1. wurtzite AsIn, point defect Y_In, 1 out of 18: HSE06 theoretical largest energy gap near the Fermi level 0.617 eV, theoretical ε(lowest unoccupied) − ε(highest occupied) 0.617 eV; vs expt.: AsIn (wurtzite, P63mc): band gap 0.48 eV (nanostructure, 10 K, polarized photocurrent spectroscopy)
2. hexagonal ZrO in P-62m, Re substituting for Zr (3-fold site), 1 in 18: r²SCAN (remark: doubtful) ⟨d_NN⟩ (dopant site, 3-fold coordination) 2.246 Å
3. As2Ca2Ra in P-3m1, no. 164, (11-20) surface plane, slab thickness = 12.2 Å: HSE06 ionization energy 3.95 eV
4. Cl2FRb in Cm, no. 8, (010) surface plane, slab thickness = 9.2 Å: PBEsol electron affinity 3.60 eV
5. BiGaSb2Se6, neutral point defect V_Sb (5-fold site) in a sheet, 20-atom supercell, elemental reference states: SevenNet-0 (machine-learned potential) formation energy E_f 0.94 eV
6. Pt5Rh2Ru7 in P3m1, no. 156, point defect Au_Pt (site 2 of 5), 20% Au substitution: WC DOS near E_F (about ±0.4 eV) 1.151 states/eV per atom
7. NaCN4H3O in Pmma, no. 51, two-dimensional crystal, number of layers: 1: HSE06+D3 vertical distance between the top and bottom atoms 5.034 Å, length of lattice vector a 5.899 Å, b-axis length 6.122 Å
8. Hf3ZrS4Se4 in P2/m, neutral Zr interstitial, 24-atom cell, from the pure elements: r²SCAN+rVV10 (remark: doubtful: it includes the strain energy of another functional's geometry) formation energy E_f -1.62 eV
9. Ag3IrSc4 in R-3m, no. 166, neutral point defect V_Sc (next to 5 Ag, 3 Ir and 6 Sc), 32-atom supercell, elemental reference states: PBEsol (remark: doubtful) formation energy E_f 2.34 eV
10. Cl2F2La2Se in R-3m, no. 166, neutral point defect V_La, 28-atom supercell, elemental reference states: LDA (remark: doubtful: it includes the strain energy of another functional's geometry) formation energy E_f 10.08 eV
11. Fe2Rh8Zn2SnPb3 in I4/mmm: r²SCAN net magnetic moment μ 0.52 μ_B/atom
12. GaLa6Sn2, film, in (10-10) orientation,, film thickness ~7 Å, plane indexed on the ordered lattice: PBEsol DOS near E_F (about ±0.2 eV) 1.387 states/eV per atom